orthorhombic Ba<sub>3</sub>Tb<sub>2</sub>P<sub>4</sub>S<sub>16</sub> (Pbcn) was studied in BEEF-vdW, where its volume equals 26.3 Å³/atom. As measured, it has a volume of 24.74 Å³/atom (293 K, diffraction).